Computed values

formula  symmetry  system  experiment  functional  remark  result
YTh3In2  No. 42  -  -  DFT-r2SCAN  -  density 9.21 g/cm³; energy above competing phases 68 meV/atom; cohesive energy 4.74 eV/atom; states at Fermi level 1.23 per eV per atom
BaSrCuO3  No. 44  -  -  r2SCAN+U  -  net moment 0.00 μB/atom
CaNpO4 (calcium neptunate)  No. 65  temperature: 300  -  Boltzmann equation in PET-OMat, on a structure that the potential relaxed and DFT didn't  -  mean lattice thermal conductivity at 300 K by the Boltzmann equation in a learned potential 8.70 W/(m K); lattice thermal conductivity in its best direction at 300 K by the Boltzmann equation in a learned potential 15.31 W/(m K); lattice thermal conductivity in its worst direction at 300 K by the Boltzmann equation in a learned potential 4.27 W/(m K); ratio of the best direction's lattice thermal conductivity to the worst's at 300 K by the Boltzmann equation in a learned potential 3.59; mean lattice thermal conductivity with one isotope of each element at 300 K by the Boltzmann equation in a learned potential 8.72 W/(m K); mean width of the phonons, as a share of their frequency, at 300 K by the Boltzmann equation in a learned potential 2.60 %
Li2Zn2S3  No. 166  -  -  HSE06+D3  -  calculated band gap 2.66 eV
DyScHfRu3  No. 99  -  -  DFT-PBEsol  -  bulk modulus 164 GPa
Tl3BSe3  No. 176  (21-30)-oriented surface  -  DFT-r2SCAN  -  surface energy 0.03 J/m2
GdAu3O6  No. 88  -  -  HSE06, on the structure from r2SCAN, of the electrons alone, at long wavelengths  -  birefringence in HSE06 0.289; refractive index in HSE06 2.396
Nd3O4F  No. 166  -  -  DFT-r2SCAN  -  density 7.02 g/cm³; energy above competing phases 9 meV/atom
Mg3NbN3F  No. 47  -  -  DFT-r2SCAN  -  energy of formation -1.57 eV/atom
NaZnSnSb  P212121  temperature: 600, bands: hse06, carriers: holes, doping: 19  -  r2SCAN's bands fitted to HSE06's (with spin-orbit coupling)  -  band gap of the bands used, in HSE06 with spin-orbit coupling 0.36 eV
Li6Hf2Zr5TiNi8In6Pb2  Cm  -  -  Boltzmann equation in r2SCAN  without scattering by electrons  mean lattice thermal conductivity at 300 K by the Boltzmann equation in r2SCAN 0.84 W/(m K)
B1 yttrium monosulphide  -  -  density 4.92 g/cm³ (cubic)  DFT-r2SCAN  -  density 4.76 g/cm³; energy above competing phases -28 meV/atom; cohesive energy 5.80 eV/atom; states at Fermi level 0.45 per eV per atom
CuZnO2  No. 115  -  -  r2SCAN+U  -  shear modulus 47 GPa; Young's modulus 127 GPa
Y4Ni3ZrO14  No. 53  -  -  r2SCAN+U  -  volume 11.3 Å³/atom
Ga3AlTeSe3  P1  -  -  r2SCAN+D4  -  shear modulus 14 GPa; Young's modulus 34 GPa
CdTe2  Cc  -  CdTe2 (Pa-3): band gap 1.08 eV (film, indirect gap)  DFT-HSE06  -  calculated band gap 1.04 eV
In4C6Te5  No. 143  -  -  r2SCAN+rVV10  -  energy of formation -0.24 eV/atom
ScZr3C3O  No. 123  spin-orbit: if heavy  -  DFT-r2SCAN  -  phonon-limited resistivity at 300 K along the best direction in r2SCAN, with any correction for spin-orbit coupling 23.00 μΩ cm; ratio of the highest to the lowest resistivity by direction in r2SCAN, with any correction for spin-orbit coupling 1.06; phonon-limited resistivity at 77 K by Ziman's formula in r2SCAN, with any correction for spin-orbit coupling 1.48 μΩ cm; rise of the phonon-limited resistivity with temperature at 300 K 0.478 % per K; Drude lifetime of the electrons at 300 K in r2SCAN, with any correction for spin-orbit coupling 12.2 fs; plasma energy in r2SCAN, with any correction for spin-orbit coupling 4.13 eV
Mn5FeAs4  No. 12  (100)-oriented surface  -  DFT-r2SCAN  -  work function 4.65 eV
Hf2AlC MAX phase  -  -  -  DFT-PBEsol  -  volume 16.3 Å³/atom
ZnGaON  No. 31  without spin polarization  -  DFT-r2SCAN  -  density 5.89 g/cm³; cohesive energy 4.11 eV/atom
LuGa3  No. 194  -  LuGa3 (Pm-3m): formation enthalpy -209 kJ/mol (high-temperature direct synthesis calorimetry)  DFT-r2SCAN  -  energy of formation -0.49 eV/atom
Li2PtAl3O6  No. 166  wavelength: 633, thickness: 10  -  DFT-PBEsol  -  mean absorption of a small sphere in water from 400 to 700 nm 14.9 μm² per μm³; mean absorption of a small sphere in water from 700 to 1350 nm 19.4 μm² per μm³; mean ε2 of the transitions between bands from 800 to 2500 nm 2.6
Na6LiSc14As7S14  No. 147  (11-21)-oriented surface  -  r2SCAN+rVV10  -  surface energy 0.86 J/m2
HfIrSn  No. 189  -  -  r2SCAN, with independent particles  -  film's extinction coefficient k at 193 nm 2.28; film's refractive index n at 193 nm 1.85; thickness for an optical density of 3 at 193 nm 47 nm
Cs3LiZnGaSb3  P-6  -  -  r2SCAN+rVV10  -  energy of formation -0.57 eV/atom
LiSr3Y3Sn5O18  No. 11  -  -  DFT-HSE06  -  calculated band gap 3.99 eV
Ti2O3 (dititanium trioxide)  No. 60  -  -  r2SCAN+U with independent particles and r2SCAN+U's gap, where absorption reaches 1 per μm  by direct transitions alone, 0.06 eV above the indirect gap  photon energy at which absorption reaches 1 per μm 1.27 eV
GeSi3C4  No. 121  -  -  DFT-HSE06  -  calculated band gap 2.35 eV
MgHBr  No. 12  -  -  r2SCAN+rVV10  -  energy of formation -0.92 eV/atom
In2TeS4  No. 87  -  -  r2SCAN+rVV10  -  density-of-states mass of the electrons 0.79 mₑ; density-of-states mass of the holes 6.48 mₑ; electrons' least distance to the next band, among the states near their edge 0.93 eV; electron mass in the lightest direction 0.31 mₑ; electron mass in the heaviest direction 0.33 mₑ; distance from the electrons' edge to the other spin's 0.00 eV
Rb3Cd7TlIn3Sb13  R3m  -  -  DFT-HSE06  -  calculated band gap 0.97 eV